Computed values

- yttrium gallium aluminum nitride YGaAlN$_3$ (Cm, monoclinic), -1.5% uniaxial strain along [100]: mBJ calculated band gap 3.45 eV
- hafnium titanium sulfide Hf$_2$TiS$_6$ (P$\bar{3}$m1, trigonal), +1.6% biaxial strain in the (0001) plane, other dimensions held: PBE+D3(BJ) (remark: doubtful) CBM effective mass 1.04 m_0
- corundum-type In$_2$O$_3$ (R$\bar{3}$c, rhombohedral), +2% biaxial strain in the (0001) plane, other dimensions held: GGA-PBE (remark: without LO-TO splitting) highest Γ-point phonon frequency 527 cm-1; vs lab value: In2O3 (R-3c): highest zone-centre phonon 590 cm⁻¹ (the highest Raman-active mode, of Eg symmetry, at room temperature, by Raman scattering, on a powder)
- LiNaB$_2$O$_4$ (I$\bar{4}$, tetragonal), -3.6% uniaxial strain along [110], other dimensions held: PBE+D3(BJ) (remark: doubtful: the cell isn't fully relaxed) calculated lowest direct bandgap 7.266 eV